AsNaZn [Pnma] was studied in HSE06+D3, where its enthalpy of formation equals -0.5 eV per atom.
BrCd$_{2}$Cl$_{4}$Li [R3m] was studied in HSE06+D3, where its enthalpy of formation equals -1.4 eV per atom.
Within r²SCAN, Ca$_{2}$F$_{10}$Hg$_{3}$Zn$_{2}$ [P$\bar{1}$] is found to have an enthalpy of formation of -2.7 eV per atom.
CaO [P63/mmc] was studied in r2SCAN+rVV10, where its enthalpy of formation equals -3.2 eV per atom. When CaO (Fm-3m) is measured, the formation enthalpy is -3.29 eV/atom (298 K, Kubaschewski thermochemical tables).
C$_{5}$ErNb$_{4}$ [P$\bar{1}$] was studied in r²SCAN, where its enthalpy of formation equals -0.6 eV per atom.
Within r²SCAN, B$_{4}$MgW [Cmmm] is found to have an enthalpy of formation of -0.2 eV per atom.
CErRu$_{3}$ [Pm$\bar{3}$m] was studied in r²SCAN, where its enthalpy of formation equals -0.3 eV per atom.
Within r2SCAN+U, Fe$_{7}$O$_{8}$Zn [P2/c] is found to have an enthalpy of formation of -1.4 eV per atom.
Within r2SCAN+rVV10, LiSbP2Se6 [P21/c] is found to have an enthalpy of formation of -0.4 eV per atom.
Hg$_{4}$K [I4/mmm] was studied in r²SCAN, where its enthalpy of formation equals -0.2 eV per atom. In the lab, Hg4K (phase not stated) shows a formation enthalpy of -90 kJ/mol.
Within r²SCAN, CaGe$_{4}$Li$_{12}$ [Im$\bar{3}$] (non-spin-polarized) is found to have an enthalpy of formation of -0.1 eV per atom.
Ca$_{2}$Cu$_{3}$NaSb$_{3}$ [P$\bar{6}$m2] was studied in r²SCAN, where its enthalpy of formation equals -0.6 eV per atom.
TlCuS [P4/nmm] was studied in r²SCAN, where its enthalpy of formation equals -0.3 eV per atom. In experiments on it, the formation enthalpy is -88.31 kJ/mol (298 K, EMF of cells with a Cu+ solid electrolyte).
Within r²SCAN, BaCFNaO$_{3}$ [P$\bar{6}$m2] is found to have an enthalpy of formation of -2.6 eV per atom.
Within r²SCAN, Ca$_{2}$I$_{3}$InS$_{2}$ [C2/m] is found to have an enthalpy of formation of -1.5 eV per atom.
AgSbSn$_{2}$Te$_{4}$ [Cmmm] was studied in r2SCAN+rVV10, where its enthalpy of formation equals -0.2 eV per atom.
vanadium tetraphosphide [C2/c] was studied in r²SCAN, where its enthalpy of formation equals -0.4 eV per atom.
uranium(VI) oxide [P6$_{3}$/mmc] was studied in r2SCAN+D4, where its enthalpy of formation equals -3.2 eV per atom. Experimentally, UO3 (phase not stated) has a formation enthalpy of -294 kcal/mol (298 K).
Within r²SCAN, NaCa3SbO6 [C2/c] is found to have an enthalpy of formation of -2.5 eV per atom.
Within r²SCAN, F$_{6}$LuPbTl [F$\bar{4}$3m] is found to have an enthalpy of formation of -3.1 eV per atom.
Within HSE, Ac$_{2}$O$_{10}$RaSn$_{3}$ [P4/mmm] is found to have an enthalpy of formation of -2.4 eV per atom.
Within r²SCAN, Be$_{5}$CN$_{2}$ [I$\bar{4}$m2] is found to have an enthalpy of formation of -0.8 eV per atom.
Within r²SCAN, Ca5Pt3 [I4/mcm] is found to have an enthalpy of formation of -0.8 eV per atom.
Within r²SCAN, BeGeO$_{3}$ [C2/m] is found to have an enthalpy of formation of -2.2 eV per atom.
Cl$_{6}$IrK$_{3}$ [R$\bar{3}$] was studied in r²SCAN, where its enthalpy of formation equals -1.6 eV per atom. As measured, Cl6IrK3 (phase not stated) has a formation enthalpy of -374 kcal/mol, or -1.62 eV/atom (single crystal).
As$_{2}$Ru$_{3}$Sc$_{3}$Si [P$\bar{6}$2m] was studied in r²SCAN, where its enthalpy of formation equals -1.1 eV per atom.
Ba$_{2}$Ge$_{3}$Ra$_{3}$ [I4cm] was studied in r²SCAN, where its enthalpy of formation equals -0.5 eV per atom.
Within r²SCAN, GeO$_{4}$Ti [P2/c] is found to have an enthalpy of formation of -2.5 eV per atom.
Within r²SCAN, KPd3HgSe2 [R-3m] is found to have an enthalpy of formation of -0.6 eV per atom.
AgCrLiO$_{4}$ [R$\bar{3}$] (non-spin-polarized) was studied in r2SCAN+rVV10, where its enthalpy of formation equals -1.6 eV per atom.
ReIrP [F-43m] was studied in GGA-PBEsol, where its enthalpy of formation equals -0.1 eV per atom.
ThAgSbO [P4/nmm] was studied in r²SCAN, where its enthalpy of formation equals -1.9 eV per atom.